Calculated properties

compound; symmetry; case; method; remark; result; measured
rhombohedral ZrK2I6; R-3, No. 148; -; hybrid DFT (HSE06); -; "calculated direct gap E_g^dir 2.72 eV; calculated band-gap energy (incl. SOC) 2.41 eV"; -
monoclinic In2Li2GeSe6; Cc, No. 9; -; DFT (r2SCAN); -; bulk modulus B_0 25 GPa; -
C5H9ON; P21/c; -; r²SCAN+rVV10; -; "mass density 1.30 g/cm3; energy above the lowest-energy combination of other phases 91 meV/atom; cohesive energy 4.49 eV/atom"; -
orthorhombic Fe4Zr3Si4; Immm, No. 71; element: Fe, temperature: 1400, vacancies: 2; PET-OMat, by classical dynamics; an upper limit; log10 Fe self-diffusivity (or upper limit) in MD simulations with a universal machine-learned force field at T = 1400 K and 2% Fe-site vacancy concentration -8.06 cm²/s; -
tetragonal Sr11C2N10; P4_2/mnm, No. 136; -; hybrid DFT (HSE06); -; formation energy from the elements -0.62 eV/atom; -
cubic Hg2Ti4N; Fd-3m, No. 227; (331) surface; r²SCAN+rVV10; -; γ_surf 1.75 J m⁻²; -
A15 AuNb3; -; (211) surface; DFT (r2SCAN); -; CH4 adsorption energy ΔE_ads in the molecular state from r2SCAN -0.33 eV; -
WC-type MoC; -; -; DFT (r2SCAN); -; "mass density 8.66 g/cm3; energy above the lowest-energy combination of other phases -58 meV/atom; cohesive energy 6.77 eV/atom; Fermi-level density of states 0.19 per eV per atom"; density 8.7 g/cm³ (γ, hexagonal)
In2GeTe; I-42d; -; r²SCAN+rVV10; -; cell volume per atom 32.2 Å³/atom; -
orthorhombic TaCuK2Se4; Fddd, No. 70; -; a fit to the RPA's screening (on r²SCAN's bands); -; screening parameter 1.17 Å⁻¹; -
Rh2Ir3; I4/mmm; -; DFT (r2SCAN); -; bulk modulus B_0 340 GPa; -
triclinic Mo12In8O47; P1, No. 1; -; DFT (r2SCAN); -; "highest magnetic moment on any atom 0.63 μB; magnetisation μ_0M 0.02 T"; -
monoclinic CrFeY2O6; P2_1/c, No. 14; (111) surface; r²SCAN+U; -; γ_surf 1.50 J m⁻²; -
monoclinic Mn3Pb2O8; C2/m, No. 12; -; r²SCAN+U+rVV10; -; "highest magnetic moment on any atom 2.63 μB; magnetisation μ_0M 0.62 T; energy of the lowest non-ferromagnetic order relative to the ferromagnetic state 1 meV per magnetic atom"; -
cubic Zn2Zr4O; Fd-3m, No. 227; (211) surface; DFT (r2SCAN); -; γ_surf 1.85 J m⁻²; -
Cu2ZnSiTeS3; Cm; (110) surface; HSE06, as a correction to r²SCAN+rVV10; from the mean of two faces 1.0 eV apart; "HSE06 ionization potential 5.35 eV; depth of the HSE06 conduction band edge below the vacuum level at the most stable surface 3.37 eV"; -
orthorhombic Na2SiO3; Cmc2_1, No. 36; -; r²SCAN+rVV10; -; cell volume per atom 12.6 Å³/atom; volume 12.58 Å³/atom (diffraction)
InSbSe3; Pnma; -; r²SCAN+rVV10; -; calculated band gap 1.27 eV; band gap 0.92 eV (optical measurement)
RhAs; Pnma; -; DFT (r2SCAN); -; formation energy from the elements -0.52 eV/atom; -
gamma-Y2Si2O7; P21/c; -; DFT (r2SCAN); without LO-TO splitting; ω_max(Γ) 1126 cm-1; -
HoRhSn; P-62m; -; DFT (r2SCAN); 4f moments left out; magnetization M 0.00 Bohr magnetons per atom; -
tetragonal GdAsO4; I4_1/a, No. 88; -; r²SCAN, with faces that a learned potential relaxed and DFT didn't; -; energy of formation of a 5 nm nanocrystal based on surface slabs optimised with an ML potential instead of DFT -2.439 eV/atom; -
Ca2NbO4Cl; Pbcm; -; G0W0@r²SCAN; -; calculated minimum direct gap minus fundamental gap from G0W0, excluding exciton binding 0.08 eV; -
monoclinic ZnCu16Sr7O24; Cm, No. 8; -; r²SCAN+U; -; magnetization M 0.00 Bohr magnetons per atom; -